Simulation summary

When cubic lithium monosilicide (LiSi) in No. 227 is calculated with SevenNet-l3i5 (machine-learned potential), the average volume per atom is 15.2 Å³ per atom. Measurements on LiSi (I41/a) find a volume of 15.70 Å³/atom (293 K, diffraction).
When tetragonal Ga2PN in No. 115 (under 2 GPa pressure) is calculated with GGA-PBEsol, the average volume per atom is 15.1 Å³ per atom.
When monoclinic Ga3LuO6 in No. 8 is calculated with SevenNet-0 (machine-learned potential), the average volume per atom is 12.6 Å³ per atom.
We ran optB88-vdW on wurtzite BAs in P63mc and found that its average volume per atom is 14.3 Å³ per atom. As measured, BAs (F-43m) has a volume of 13.63 Å³/atom (diffraction).
When wurtzite gallium monoarsenide in No. 186 is calculated with PBE+D3, the average volume per atom is 23.6 Å³ per atom. Measurements on GaAs (F-43m) find a volume of 22.59 Å³/atom (diffraction).
When orthorhombic Si2GeO6 in No. 21 (biaxial ε_∥ = -2%, (100) plane) is calculated with SevenNet-0 (machine-learned potential), the average volume per atom is 14.6 Å³ per atom.
When monoclinic NiCu in No. 12 (+1.2% [010] uniaxial strain) is calculated with EAM (force field), the average volume per atom is 11.4 Å³ per atom.
When Pb2GaVO6 in P4/mmm (at 4 GPa) is calculated with PET-MAD-S 1.6 (machine-learned potential), the average volume per atom is 11.4 Å³ per atom.
We ran GGA-PBEsol on tetragonal Co3Cu in No. 139 and found that its average volume per atom is 10.7 Å³ per atom.
We ran CHGNet 0.3.0 (machine-learned potential) on rhombohedral PbSn3S4 in No. 166 (under 3 GPa pressure) (remark: doubtful: it relaxed to a cell whose proportions differ from the given one's by over 8%) and found that its average volume per atom is 23.6 Å³ per atom.
We ran GGA-PBE on tetragonal Cs2PbSnCl6 in No. 83 (-1% [110] uniaxial strain) and found that its average volume per atom is 36.0 Å³ per atom.
We ran GGA-PBEsol on orthorhombic KLuHf2O6 in No. 25 and found that its average volume per atom is 13.5 Å³ per atom.
When hexagonal ordered W0.5Mo0.5S2 in No. 187 (+1% [11-20] uniaxial strain) is calculated with GFN1-xTB (tight binding) (remark: doubtful: it relaxed to a cell whose proportions differ from the given one's by over 8%), the average volume per atom is 17.4 Å³ per atom.
When rock salt titanium(IV) carbide in No. 225 is calculated with SCAN, the average volume per atom is 10.1 Å³ per atom. In the lab, it shows a volume of 10.13 Å³/atom (diffraction).
When orthorhombic MoAg in No. 65 (-1% [001] uniaxial strain) is calculated with GGA-PBE, the average volume per atom is 16.4 Å³ per atom.
When CuAu-ordered Al0.5Ga0.5As is calculated with PET-MAD-S 1.6 (machine-learned potential), the average volume per atom is 22.9 Å³ per atom.